Simulation summary

- 2H-MoTe2 [P63/mmc]: r2SCAN0 computed max. energy gap near EF 1.933 eV, computed HOMO-LUMO gap 1.933 eV; vs expt.: band gap = 0.96 eV (2H (alpha), 77 K, scanning tunneling spectroscopy)
- MgCdTe2 [P-4m2], S substituting for Te, 1 in 16: HSE06@PBE computed max. energy gap near EF 2.082 eV, computed HOMO-LUMO gap 2.082 eV
- ordered WS₀.₂₅Se₁.₇₅ [P3m1], neutral interstitial H atom, 36-atom supercell: vdW-DF2 computed max. energy gap near EF 0.315 eV, computed HOMO-LUMO gap 0.000 eV
- ordered W₀.₅Mo₀.₅S₂ [R3m]: HSE06@PBE computed max. energy gap near EF 1.326 eV, computed HOMO-LUMO gap 1.326 eV; vs expt.: W0.5Mo0.5S2 (R3m): band gap = 2.2 eV (nanostructure, 1 layer, 295 K, scanning tunnelling spectroscopy)